Sc3BiO4Se2 (Amm2)
functional: MACE-MPA-0 (machine-learned potential)
remark: doubtful: the cell and its end members may not have kept one structure
ΔE_mix vs. I4/mmm Bi2O2Se and I4/mmm Sc2O2Se: 35.12 meV per atom

InAl2PAs2 (Cm), (010) surface, 6.1 Å film
functional: DFT-PBEsol
calculated bandgap: 0.4 eV

Nowotny–Juza lithium zinc arsenide
functional: DFT (LDA)
highest Γ-point phonon frequency of the simulation cell: 382.1 cm-1

Cd1 Hg1 S1 Se1 (11-20) surface (R3m, #160), 6.3 Å thick
functional: PBE+D3
electron affinity: 4.3 eV

fluorite-type AuGa2 (111) surface, 3.5 Å thick
functional: PBEsol+D3
E_vac − E_F: 4.3 eV

γ-Si2GeN4
functional: PET-OMat-S+D3(BJ) (machine-learned potential)
ΔE_mix vs. Fd-3m Si3N4 and Fd-3m Ge3N4: -51.36 meV per atom

manganese chromite (MnCr2O4) (F-43m, #216), neutral oxygen vacancy defect (Vac_{O}) (site 1 of 2), 28 atoms per supercell
functional: HSEsol
calculated widest DOS gap near the Fermi level E_F: 2.534 eV
calculated gap between the highest occupied and lowest unoccupied levels: 2.534 eV
net magnetic moment of the simulation cell (spin only): 24 μ_B
largest on-site spin moment: 4.036 μ_B
observed: undoped MnCr2O4 (Fd-3m): band gap = 2.5 eV (single crystal, 10 K, optical conductivity onset from reflectivity)

Ir1 O4 Rh1 (010) surface (Cmmm, #65), 6.4 Å thick
functional: DFT-PBEsol
average nearest-neighbour interatomic distance: 1.947 angstrom
film thickness measured between the outermost atomic centers: 5.737 angstrom
closest atom–atom distance: 1.940 angstrom

β-SbO2 (C2/c), (001) surface, 6.5 Å film
functional: DFT (r2SCAN)
remark: doubtful: it includes the strain energy of another functional's geometry
surface energy: 1.4 J/m²

Ag2NiSn (P4/nmm)
functional: DFT-PBEsol
incompressibility: 119 GPa

C1 Hf2 N2 Zr1 (10-10) surface (P-3m1, #164), 5.6 Å thick
functional: DFT-PBE
E_vac − E_F: 3.8 eV

Ir1 Ru1 (P-6m2, #187)
functional: DFT-PBEsol
average volume per atom: 14 Å³/atom

CdCl2-type CoCl2 (R-3m), sheet, 1 layer
functional: DFT-PBE
total magnetic moment per atom: 1.0 μB per atom

molybdenum ditelluride (MoTe2) (P21/m, #11)
functional: r2SCAN+D3(BJ)
ΔH_f: -0.3 eV atom⁻¹
observed: formation enthalpy = -0.2902 eV/atom (powder, 298.15 K, quoted from O'Hare and Hope)

Co7 Ir3 (P3m1, #156)
functional: DFT (r2SCAN)
remark: doubtful: it includes the strain energy of another functional's geometry
ΔH_f: 0.1 eV atom⁻¹

iron palladium (FePd) (R-3m, #166)
functional: SevenNet-l3i5 (machine-learned potential)
minimum optical phonon frequency ω_min at the Γ point (imaginary modes negative): 102.6 cm-1